We ran r2SCAN+rVV10 on In4LiZr3 (space group #123) and found that its elongation of the equilibrium crystal shape is 1, its flatness of the minimum-surface-energy crystal shape is 1.33, its percentage area of the main crystallographic form in the equilibrium habit is 32 %, its Wulff-averaged surface energy is 1.252 J m⁻², its formation energy of a 5 nm nanoparticle is -0.216 eV/atom and its ECS sphericity is 0.91.
When barium metavanadate (space group #21) is calculated with r2SCAN+U, the formation enthalpy is -2.71 eV/atom. Experimentally, it has a formation enthalpy of -2280 kJ/mol (298 K, thermochemical tables).
We ran hybrid DFT (HSE06) on barium calcium tungsten oxide (space group #87) and found that its calculated energy gap is 4.35 eV. Measurements on it find a band gap of 3.6 eV (powder, diffuse reflectance).
We ran GW (G0W0 from r2SCAN) on CdS4Y2 thiospinel (start: r²SCAN) and found that its calculated energy gap is 2.70 eV.
We ran DFT (r2SCAN) on the (0001) surface of MgGeTeO6 (space group P-31c) (remark: may be polar) and found that its specific surface energy is 2.33 J m⁻².
We ran r2SCAN+U on Li3O10V5 (space group #2) and found that its theoretical density is 3.99 g/cc and its energy above the convex hull of competing phases is 57 meV atom⁻¹.
When Cr2O11Te4 (space group #14) is calculated with r2SCAN+U, the maximum on-site magnetic moment is 2.41 μ_B, the J_s is 0.00 T and the E(lowest non-FM order) − E(FM) is -2 meV per magnetic atom.
When the (001) surface of NbRhSi (space group #62) is calculated with r2SCAN+rVV10, the workfunction is 4.13 eV.